DFT results

Within PBEsol, In₂Ga₅P₃As₄ (R3m, #160) is found to have a lowest zone-center optical phonon frequency (negative if imaginary) of 30.86 cm-1.

Within rVV10, ordered WSe₀.₂₅Te₁.₇₅ (Cm, #8) is found to have a calculated bandgap of 0.74 eV.

CuCdGaS₃ (Cm, #8) (biaxially strained by +1.5% in the (001) plane) was studied in r²SCAN, where its longest Ga–X distance (X = first-shell neighbor) equals 2.376 Å and its perpendicular strain ε_⊥ along the (001) normal equals -1.666 %.

Within HSE12s, FeMn3B2 (Fmm2) (-1% biaxial strain in the (001) plane) is found to have a calculated bandgap of 0.00 eV.

Within PBEsol, HfVW (P4/nmm, #129) is found to have a ρ_calc of 13.85 g/cm³, a mean nearest-neighbour (NN) spacing of 2.689 Å, a lattice parameter a of 3.141 Å, a c-axis lattice parameter of 10.04 Å and a mean bond length between the Hf site and its 14 nearest neighbours of 3.110 Å.

Within EAM (force field), Pt₃Ni₂Au (P4/mmm, #123) is found to have an atomic volume of 13.8 Å3/atom.

Within AM05, VCoGe (P63/mmc) is found to have a calculated bandgap of 0.00 eV.

Within MACE-MPA-0 (machine-learned potential), Cu2SnS3 (Imm2) (+2% biaxial strain in the (001) plane) (remark: without LO-TO splitting) is found to have a highest phonon wavenumber at q = 0 (without LO–TO splitting) of 319 cm-1.

Within HSE06, alpha-titanium (uniaxially strained by -2% along [0001]) is found to have an atomic volume of 17.0 Å3/atom. In experiments on unstrained Ti (P63/mmc), the volume is 17.66 Å³/atom (diffraction).

CsHgInBr₆ (P312, #149) was studied in r2SCAN+D3(BJ)-ATM, where its enthalpy of formation equals -1.27 eV per atom.

AlGaSe₅ (I4̄, #82) was studied in TM (remark: doubtful), where its CBM effective mass equals 0.76 m₀.

Within r²SCAN, Al₃P₂As (C222, #21) is found to have a longest P–X distance (X = first-shell neighbor) of 2.386 Å.

HgP₂ (P6₃/mmc, #194) (under 2 GPa) was studied in rVV10, where its volumetric change equals -6.315 %.

Within HSE06+D3(BJ), PtNO2F6 (Cmmm) (remark: doubtful: it relaxed to a cell whose proportions differ from the given one's by over 8%) is found to have an atomic volume of 13.9 Å3/atom.

CaAg₃Ga₂ (Cmmm, #65) was studied in MACE-MPA-0 (machine-learned potential), where its enthalpy of formation equals -0.26 eV per atom.

L10 iron platinum (+3% uniaxial deformation along [100], cell otherwise fixed) was studied in r2SCAN+SOC, where its density of states within about 0.2 eV of the Fermi energy equals 0.666 states/eV per atom, its largest local magnetic moment (spin contribution) equals 3.285 μB and its maximum absolute local orbital moment equals 0.062 μB. As measured, FePt (P4/mmm) has an ordered moment of 2.8 μB (for Fe, by neutron diffraction, on a bulk sample).

ZnAlBO4 (I-4) (+1.6% biaxial strain in the (001) plane) was studied in r²SCAN, where its lattice parameter a equals 4.570 Å, its c-axis lattice parameter equals 6.848 Å, its ρ_calc equals 3.882 g/cm³, its mean nearest-neighbour (NN) spacing equals 1.594 Å, its minimum first-shell distance around Al equals 1.775 Å and its longest Al–X distance (X = first-shell neighbor) equals 1.775 Å.

BaLaMg2 (P4/mmm) was studied in PBEsol, where its density of states within about 0.2 eV of the Fermi energy equals 1.074 states/eV per atom, its Fermi-surface average of v_F equals 2.877 10⁵ m/s, its Voigt–Reuss–Hill shear modulus equals 14.88 GPa, its E_VRH equals 37.47 GPa, its second-order elastic constant C11 equals 57.97 GPa and its second-order elastic constant C12 equals -0.36 GPa.

Within PBEsol, α-rubidium azide is found to have an atomic volume of 18.3 Å3/atom.

Within HSE06, CaBiN (Pmmn, #59) is found to have an enthalpy of formation of -0.41 eV per atom.

Within r²SCAN, AlTiTa (P4/nmm, #129) is found to have a ρ_0λ along c of 44.85 10⁻¹⁶ Ω m².

Within mTASK, r-BN (R3m) (at 4.5 GPa) is found to have a calculated bandgap of 5.80 eV. In the lab, BN (3-layer polytype, R3m) at ambient pressure shows an optical gap of 5.95 eV (8 K, micro-photoluminescence).

Within HSE12, LaYCo (Immm, #71) (uniaxially strained by +1.6% along [100]) is found to have a lowest zone-center optical phonon frequency (negative if imaginary) of 38.39 cm-1.

K₂SrZn₂S₄ (C2/m, #12) was studied in LDA (remark: doubtful: it includes the strain energy of another functional's geometry), where its enthalpy of formation equals -1.32 eV per atom.

Within MACE-MPA-0 (machine-learned potential), InAl₇N₅P₃ (Pm, #6) is found to have an incompressibility of 129 GPa.

Within LDA, NbBSe (R3̄m, #166) is found to have a density of states within about 0.2 eV of the Fermi energy of 0.236 states/eV per atom.

calcium tungstate (P2/c, #13) (biaxially strained by +1.6% in the (100) plane) was studied in vdW-DF-cx, where its atomic volume equals 12.8 Å3/atom. In experiments on unstrained CaWO4 (I41/a), the volume is 13.02 Å³/atom (298 K, diffraction).

Within PBEsol, LaTa₂Ru₃ (P4/mmm, #123) is found to have a density of states within about 0.2 eV of the Fermi energy of 0.662 states/eV per atom, a Voigt–Reuss–Hill shear modulus of 72.56 GPa, an E_VRH of 191.5 GPa, a second-order elastic constant C11 of 324.4 GPa, a second-order elastic constant C12 of 107.9 GPa and a second-order elastic constant C13 of 103.2 GPa.

Hf2VN3 (Immm) was studied in r²SCAN (remark: doubtful: two programs disagree under PBEsol), where its ρ_calc equals 11.28 g/cm³.

CB₄Cl₆O (R3m, #160) (under 3 GPa) was studied in vdW-DF2, where its calculated bandgap equals 3.97 eV.

Within rev-vdW-DF2, HfZnAl₂ (Cmmm, #65) is found to have a calculated bandgap of 0.00 eV.

B₃N₂P (Imm2, #44) (biaxially strained by +1.2% in the (100) plane) was studied in HSE06, where its calculated bandgap equals 1.37 eV.